Computed values

CuSn3O4 [Pmm2] / r2SCAN+rVV10 / minimum optical phonon frequency ω_min at the Γ point (imaginary modes negative): 85.24 cm-1
Ta3W5 intermetallic [I-4m2, #119] / PET-OMAD-S (machine-learned potential) / minimum optical phonon frequency ω_min at the Γ point (imaginary modes negative): 117.3 cm-1
hafnium tin oxide (HfSnO4) [Pmmm, #47] / HSE06 / calculated bandgap: 3.79 eV
MgYCu2Ga2 [P-3m1] / PET-OMat-S (machine-learned potential) / minimum optical phonon frequency ω_min at the Γ point (imaginary modes negative): 79.61 cm-1
Cd2Pb2BiAs3 [C2] / PET-MAD-S 1.6 (machine-learned potential) / G_H: 14.72 GPa / E_Hill: 39.58 GPa / polycrystalline Poisson's ratio ν (Hill average): 0.345 / speed of sound (longitudinal, polycrystalline): 2.986 km s⁻¹ / transverse elastic wave velocity in the polycrystal: 1.454 km s⁻¹ / Debye temperature from elastic constants: 153.2 K
Pb2AlNbO6 [Fm-3m] / r2SCAN+rVV10 / mean atomic volume: 12.0 Å³/atom
BaSnO3 [R-3] / r2SCAN / mean atomic volume: 16.2 Å³/atom; vs experiment: BaSnO3 (Pm-3m): volume 13.87 Å³/atom (diffraction)
ErSeF [P4/nmm] / PBEsol / E_form: -2.74 eV/atom